| compound | symmetry | case | experiment | functional | remark | result |
|---|---|---|---|---|---|---|
| cubic IrRu3 | Pm-3m, #221 | - | - | r2SCAN meta-GGA | - | density 15.02 g/cm³; mean distance to the nearest neighbour 2.686 Å; lattice constant a 3.798 Å; mean distance from the Ru site to its 12 nearest neighbours 2.686 Å |
| monoclinic ordered ZnS0.25Se0.25Te0.5 | Cm, #8 | +1.5% strain applied along the [010] axis | - | DD-r²SCANH | - | calculated band gap 1.60 eV |
| trigonal NaCaLaF6 | P3, #143 | - | - | DFT (PBEsol) | without LO-TO splitting | highest zone-center phonon frequency 402 cm-1 |
| BaGeAs2O8 | C2/m | -1% biaxial strain in the (001) plane | - | r2SCAN meta-GGA | - | lowest optical phonon at the zone centre (negative if imaginary) 70.50 cm⁻¹ |
| B7NP6 | I-4m2 | - | - | DFT (PBEsol) | - | elastic constant C13 91.06 GPa; elastic constant C33 369.9 GPa; elastic constant C44 124.2 GPa; Poisson's ratio (Hill average) 0.190; Vickers hardness (empirical estimate) 21.50 GPa; longitudinal speed of sound in a polycrystal 11.04 km/s |
| CrB-type strontium monosilicide | - | - | - | MS-B86bl | - | calculated band gap 0.00 eV |
| RbK2NaBr4 | P2/m | - | - | DFT-LDA | - | volume 31.8 Å³/atom |
| Ag3In2GaTe6 | C2 | - | - | r2SCAN meta-GGA | - | formation energy -0.35 eV/atom |
| tetragonal ordered GeSe0.8Te0.2 | I4/mmm, #139 | - | - | DFT-LDA | - | volume 22.0 Å³/atom |
| monoclinic ScY2AlO6 | C2/m, #12 | - | - | DFT (PBEsol) | - | calculated smallest direct gap 4.247 eV |
| tetragonal Y2RuSi | P4/mmm, #123 | in the unit cell of Y2RuAl | - | r2SCAN meta-GGA | - | mean distance to the nearest neighbour 3.016 Å; mean distance from the Si site to its 14 nearest neighbours 3.279 Å |
| tetragonal BaAuCd3 | I4mm, #107 | - | - | HSE06 hybrid DFT | - | density of states within about 0.2 eV of the Fermi level 0.521 states/eV per atom |
| MnRh | Pm-3m | +1.6% biaxial strain in the (110) plane | - | CHGNet 0.3.0 (machine-learned potential) | without LO-TO splitting | highest zone-center phonon frequency 118 cm-1 |
| tetragonal CsCaP | P4/nmm, #129 | - | - | PET-OMat-S (machine-learned potential) | - | lowest optical phonon at the zone centre (negative if imaginary) 49.42 cm⁻¹ |
| TaIr2In | I4/mmm | - | - | DFT-LDA | - | volume 15.8 Å³/atom |
| tetragonal RbNa2SbO4 | I-42m, #121 | - | - | r²SCAN+D3(BJ) | - | lowest optical phonon at the zone centre (negative if imaginary) 110.5 cm⁻¹; mean electronic relative permittivity 2.734; long-wavelength refractive index (mean over directions) 1.654; birefringence (extraordinary less ordinary index) 0.017 |
| delafossite YCuO2 | R-3m, #166 | +2% isotropic strain within the (11-20) plane | - | DFT (PBEsol) | - | calculated smallest direct gap 2.660 eV |
| TiSe | Pnma | - | volume = 17.56 Å³/atom (diffraction) | DFT-LDA | - | volume 16.5 Å³/atom |
| hcp gold | - | ε = +1% along [11-20], all other strain components zero | unstrained Au (Fm-3m): band gap = 0 eV (a metal, no gap) | HSE06 hybrid DFT | - | calculated band gap 0.00 eV |
| defect chalcopyrite manganese thiogallate | - | - | - | AM05 | doubtful: it includes the strain energy of another functional's geometry | formation energy -0.56 eV/atom |
| orthorhombic iron monoaluminide | Imma, #74 | - | FeAl (Pm-3m): band gap = 0 eV (metallic, no gap) | MS-PBEl | doubtful: it relaxed to a cell whose proportions differ from the given one's by over 8% | calculated band gap 0.00 eV |
| tetragonal ordered AuAl0.5Ga0.5S2 | I-4, #82 | - | - | r2SCAN meta-GGA | - | density 6.123 g/cm³; mean distance to the nearest neighbour 2.331 Å; lattice constant a 5.637 Å; lattice constant c 10.56 Å; mean distance from the Au site to its 4 nearest neighbours 2.514 Å |
| RuSi2Al6 | P-62m | - | - | DFT (PBEsol) | - | density of states within about 0.2 eV of the Fermi level 0.298 states/eV per atom; shear modulus (Hill average) 59.03 GPa; Young's modulus (Hill average) 149.6 GPa; elastic constant C11 206.4 GPa; elastic constant C12 70.54 GPa; elastic constant C13 66.12 GPa |
| rhombohedral Ca2HgO3 | R-3m, #166 | - | - | DFT-LDA | - | mean electron effective mass 0.77 m_e |
| orthorhombic ordered BaMg0.5Cd1.5Ge2 | C222, #21 | -1% isotropic strain within the (001) plane | - | r2SCAN meta-GGA | - | energy relative to the unstrained cell 1.333 meV/atom; mean in-plane stress, positive in tension -0.939 GPa |
| tetragonal indium arsenate | I4_1/a, #88 | - | InAsO4 (phase not stated): formation enthalpy = -233.8 kcal/mol (298 K) | DFT-LDA | - | formation energy -1.69 eV/atom |
| hexagonal LuNbN2 | P6_3/mmc, #194 | - | - | PBEsol+DMFT | - | largest lasting moment of a d shell in the paramagnet 0.000 μB; largest instantaneous moment of a d shell 1.578 μB |
| A15 Ta3Au | - | +1% isotropic strain within the (001) plane | - | r2SCAN meta-GGA | without LO-TO splitting | highest zone-center phonon frequency 224 cm-1 |
| tetragonal bismuth antimonate | I4_1/a, #88 | - | - | MACE-MPA-0 (machine-learned potential) | - | lowest optical phonon at the zone centre (negative if imaginary) 52.94 cm⁻¹ |
| arsenopyrite-type RhP2 | P21/c | - | - | DFT (PBEsol) | - | formation energy -0.47 eV/atom |
| Sr2SnS4 | P21/m | - | - | DFT (PBEsol) | - | hole mass (harmonic mean over directions) 0.554 m_e |
| orthorhombic CdBe3S3Se | Pmm2, #25 | -3% strain applied along the [100] axis | - | HSE06 hybrid DFT | - | longest distance from Cd to its first shell of neighbours 2.501 Å; mean transverse strain 0.653 % |